{"formula": "Bi₅CoFe₄O₁₅", "sg": "P1", "xc": "r²SCAN+U", "volume per atom [A^3/atom]": 13.5}
{"formula": "HfVPt₆", "sg": "P4/mmm", "xc": "DFT-r2SCAN", "volume per atom [A^3/atom]": 15.5}
{"formula": "ZrV₂Te₆", "sg": "C2/m", "xc": "r²SCAN+rVV10", "volume per atom [A^3/atom]": 27.5}
{"formula": "Hf₅ZrAl₃", "sg": "P6₃/mcm", "xc": "DFT-r2SCAN", "volume per atom [A^3/atom]": 19.9}
{"formula": "C₈H₄O₈Pb₂", "sg": "P1̄", "xc": "r²SCAN+rVV10", "volume per atom [A^3/atom]": 10.8, "observed": "volume = 11.03 Å³/atom (293 K, diffraction)"}
{"formula": "YMnGa", "sg": "Pnma", "xc": "DFT-r2SCAN", "volume per atom [A^3/atom]": 20.5}
{"formula": "Ni₅Zn₄In", "sg": "P4/mmm", "xc": "DFT-r2SCAN", "volume per atom [A^3/atom]": 12.3}
{"formula": "YCuSb", "sg": "P-6m2", "xc": "DFT-r2SCAN", "volume per atom [A^3/atom]": 22.1}
{"formula": "Ti₂Pd₃Au", "sg": "P4mm", "xc": "DFT-r2SCAN", "volume per atom [A^3/atom]": 15.6}
{"formula": "CaRh₂Al₈", "sg": "Pbam", "xc": "DFT-r2SCAN", "volume per atom [A^3/atom]": 17.2}
{"formula": "Na₂Sr₅Cl₁₂", "sg": "C2/m", "xc": "r²SCAN+rVV10", "volume per atom [A^3/atom]": 28.1}
{"formula": "Li₈Hg₃", "sg": "R3̄m", "xc": "DFT-r2SCAN", "volume per atom [A^3/atom]": 17.2}
{"formula": "Cs₂InGaS₄", "sg": "Fddd", "xc": "r²SCAN+rVV10", "volume per atom [A^3/atom]": 31.9}
{"formula": "RbBa₂PaO₅", "sg": "Immm", "xc": "DFT-r2SCAN", "volume per atom [A^3/atom]": 20.3}
{"formula": "Ca5PdAg2", "sg": "Pbam", "xc": "DFT-r2SCAN", "volume per atom [A^3/atom]": 28.9}
{"formula": "Sc₆RuCu₅", "sg": "Cmmm", "xc": "DFT-r2SCAN", "volume per atom [A^3/atom]": 16.9}